crystal & space group & case & functional & remark & result & experimental value \\
\hline
PbBr2 & P3m1 & - & MS2 & - & theoretical VBM–CBM gap 2.78 eV & PbBr2 (Pnma): band gap = 4.23 eV (from exciton spectrum) \\
YCu2GeSi & I4mm & - & HSE & without LO-TO splitting & highest optical phonon frequency at Γ 381 cm⁻¹ & - \\
hexagonal SnSiO4 & No. 173 & - & MACE-MPA-0+D3(BJ) (machine-learned potential) & - & volume per atom 19.0 Å^3/atom & - \\
Ca4ZnCuO6 & C2/m & - & AM05 & doubtful: it includes the strain energy of another functional's geometry & ΔEf -2.29 eV per atom & - \\
rhombohedral Pb3ZnSTe3 & No. 160 & - & HSE & without LO-TO splitting & highest optical phonon frequency at Γ 302 cm⁻¹ & - \\
tetragonal PtCd3 & No. 123 & - & GGA-PBEsol & without LO-TO splitting & highest optical phonon frequency at Γ 154 cm⁻¹ & - \\
monoclinic BiO2 & No. 15 & - & GGA-PBEsol & - & volume per atom 14.1 Å^3/atom & volume = 13.98 Å³/atom (diffraction) \\
rhombohedral CoNi3 & No. 166 & +2.4% biaxial strain in the (0001) plane & GGA-PBEsol & - & near-Fermi-level density of states (DOS, window half-width ≈ 0.2 eV) 1.316 states/eV per atom; ⟨vF⟩ 2.770 10⁵ m/s; spin polarisation of the electronic states near the Fermi level -74.40 %; largest atomic spin magnetic moment 1.734 μB; energy relative to the unstrained structure 17.96 meV atom⁻¹; average in-plane stress (tensile positive) 10.76 GPa & unstrained CoNi3 (alloy, Fm-3m): ordered moment = 1.9 μB (for Co, neutron diffuse scattering) \\
CsCl-type AuMg & - & +0.75% biaxial strain in the (001) plane & MACE-MPA-0 (machine-learned potential) & without LO-TO splitting & highest optical phonon frequency at Γ 183 cm⁻¹ & - \\
tetragonal InPO4 & No. 141 & - & GGA-PBEsol & - & minimum optical phonon frequency ω_min at the Γ point (imaginary modes negative) 100.2 cm⁻¹; ε∞ (isotropic average) 3.475; directionally averaged lattice thermal conductivity κL at room temperature 7.213 W m-1 K-1; κL (⊥ c, 300 K) 6.335 W m-1 K-1; c-axis lattice thermal conductivity at room temperature 8.970 W m-1 K-1; Tr(κL)/3 at room temperature with zero isotopic mass variance 7.223 W m-1 K-1 & - \\
rhombohedral Sn2Zn2SSe3 & No. 160 & - & r2SCAN+rVV10 & - & theoretical VBM–CBM gap 0.23 eV & - \\
cubic Ag3VTe4 & No. 215 & - & DFT-LDA & - & ΔEf -0.09 eV per atom & - \\
trigonal WSTe & No. 164 & +2.4% biaxial strain in the (0001) plane, other dimensions held & HSE06+D3(BJ) & - & theoretical VBM–CBM gap 0.63 eV & - \\
NaBiF6 & P312 & - & PET-MAD-S 1.6 (machine-learned potential) & - & ΔEf -2.35 eV per atom & - \\
ZnGa2GeN4 & I-42m & - & HSE03 & - & theoretical VBM–CBM gap 2.76 eV & ZnGa2GeN4 (alloy, P63mc): band gap = 3.02 eV \\
SrPb5Te6 & C2/m & +4.5% biaxial strain in the (010) plane & GGA-PBEsol & doubtful & ε∞ (isotropic average) 20.00; directionally averaged long-wavelength refractive index 4.472 & - \\
orthorhombic In3GaPSb3 & No. 38 & - & rev-vdW-DF2 & - & near-Fermi-level density of states (DOS, window half-width ≈ 0.4 eV) 0.141 states/eV per atom & - \\
tetragonal Pt2CuZn & No. 123 & - & HISS & - & theoretical VBM–CBM gap 0.00 eV & - \\
trigonal Sn2TiTe6 & No. 164 & - & HSE06+D3(BJ) & - & volume per atom 28.3 Å^3/atom & - \\
monoclinic Al2S2IBr & No. 8 & +1.2% shear strain between [010] and [100] & r2SCAN+D3(BJ) & - & minimum optical phonon frequency ω_min at the Γ point (imaginary modes negative) 38.90 cm⁻¹ & - \\
Na2ScO6Br & R-3 & - & MACE-MPA-0 (machine-learned potential) & - & ΔEf -1.38 eV per atom & - \\
alpha-Ga2O3 & R-3c & +1.5% uniaxial strain along [1-100] & GGA-PBEsol & - & minimum optical phonon frequency ω_min at the Γ point (imaginary modes negative) 150.1 cm⁻¹; ε∞ (isotropic average) 4.470; directionally averaged long-wavelength refractive index 2.114 & Ga2O3 (R-3c): refractive index = 2.01 (film, 269 nm, at 633 nm, spectroscopic ellipsometry); unstrained Ga2O3 (α, corundum, R-3c): electronic permittivity = 3.69 \\
rhombohedral MoNi3 & No. 166 & - & GGA-PBEsol & - & near-Fermi-level density of states (DOS, window half-width ≈ 0.2 eV) 1.504 states/eV per atom; ⟨vF⟩ 2.526 10⁵ m/s; spin polarisation of the electronic states near the Fermi level -39.14 %; largest atomic spin magnetic moment 0.415 μB & - \\
Cd2Zn2S3Se & Pmm2 & - & DD-RSH-CAM & - & theoretical minimum direct energy gap 2.776 eV & - \\
orthorhombic Zr3WSi2 & No. 42 & - & PET-OMAD-S (machine-learned potential) & - & ΔEf -0.66 eV per atom & - \\
trigonal Al2Ga2P3As & No. 156 & - & HSE & - & theoretical VBM–CBM gap 2.20 eV & - \\
orthorhombic TaSb2 & No. 71 & - & DFT-LDA & - & near-Fermi-level density of states (DOS, window half-width ≈ 0.2 eV) 0.858 states/eV per atom & - \\
hexagonal HfAgNiAl & No. 186 & - & r²SCAN & - & ρph(300 K) in the ab plane 32.66 μΩ cm; phonon contribution to the c-axis resistivity at room temperature 88.74 μΩ cm; λe-ph 0.440; average distance an electron travels between collisions at room temperature 4.734 nm & - \\
monoclinic Na4H2O2BrCl & No. 6 & -2% uniaxial strain along [010] & CAM-B3LYP & - & volume per atom 15.9 Å^3/atom & - \\
tetragonal SrGa2S4 & No. 97 & - & EV93 & - & average electron effective mass 0.48 m₀ & - \\
monoclinic Pb4Se2STe & No. 8 & - & r2SCAN+rVV10+SOC & - & theoretical VBM–CBM gap 0.20 eV & - \\
tetragonal K2CdSnS4 & No. 121 & at 1.5 GPa & PBEsol+D3(BJ) & - & theoretical VBM–CBM gap 2.19 eV & K2CdSnS4 (monoclinic) at ambient pressure: band gap = 2.2 eV \\